{"formula": "rock-salt GeSe", "sg": "Fm-3m", "experiment": "GeSe (Pnma): formation enthalpy -50.3 kJ/mol (298.15 K)", "xc": "LDA", "E_f [eV per atom]": -0.24}
{"formula": "ScCu2GaO4", "sg": "C2/m", "xc": "SevenNet-l3i5+D3(BJ) (machine-learned potential)", "remark": "without LO-TO splitting", "highest Γ-point phonon frequency [cm-1]": 685}
{"formula": "TlTi5Se8", "sg": "C2/m", "case": "at 2 GPa", "experiment": "TlTi5Se8 (C2/m) at ambient pressure: volume 21.22 Å³/atom (diffraction)", "xc": "LDA", "V/N [A^3/atom]": 19.3}
{"formula": "VTaSi₄", "sg": "C2/m", "xc": "LDA", "calculated band gap [eV]": 0.00}
{"formula": "NbWSSe₃", "sg": "P3m1", "xc": "PBE", "D(E) averaged from about 0.2 eV below to about 0.2 eV above EF [states/eV per atom]": 0.446}
{"formula": "HfZrBr₄Cl₄", "sg": "P2", "case": "+3% strain along the [100] axis, no transverse cell relaxation", "xc": "HSE06@PBE", "calculated band gap [eV]": 4.37}
{"formula": "Ag₅CuSn₂", "sg": "Pmm2", "xc": "PET-MAD-S 1.6 (machine-learned potential)", "E_f [eV per atom]": 0.06}
{"formula": "Pt₄GeSi₃", "sg": "P2₁", "xc": "PET-OMat-S (machine-learned potential)", "VRH shear modulus G [GPa]": 55.68, "Young's modulus (Voigt–Reuss–Hill average) [GPa]": 149.1, "ν_VRH": 0.339, "polycrystalline longitudinal sound velocity [km/s]": 4.297, "polycrystalline shear wave velocity [km/s]": 2.123, "elastic Debye temperature θD [K]": 283.1}
{"formula": "CuWMoAl", "sg": "F-43m", "xc": "r2SCAN", "D(E) averaged from about 0.2 eV below to about 0.2 eV above EF [states/eV per atom]": 0.490, "avg. Fermi velocity vF [10⁵ m/s]": 5.555}
{"formula": "α-Si3N4", "sg": "P31c", "case": "-1.5% biaxial strain in the (11-20) plane", "xc": "GFN1-xTB (tight binding)", "remark": "doubtful", "hole effective mass (harmonic mean over directions) [m₀]": 2.351}
{"formula": "ScInN₂", "sg": "C2/m", "xc": "LDA", "V/N [A^3/atom]": 11.7}
{"formula": "NaCuClBr", "sg": "R3m", "xc": "PBE", "E_f [eV per atom]": -0.94}